Simulation summary

At the PBEsol level, YScAl2O6 in Imm2, No. 44 shows a volume of 9.8 Å³ per atom.
According to PBE+U, Ir3NiO6 in Cmmm, No. 65 has a largest spin moment on one atom of 1.780 μB.
At the SevenNet-0 (machine-learned potential) level, FeNi3B4 in Cm shows a formation energy of -0.30 eV per atom.
At the PBE+D3(BJ) level, rock-salt BaSe in Fm-3m (-0.75% biaxial strain in the (001) plane) shows a volume of 35.4 Å³ per atom. As measured, unstrained BaSe (Fm-3m) has a volume of 35.94 Å³/atom (diffraction).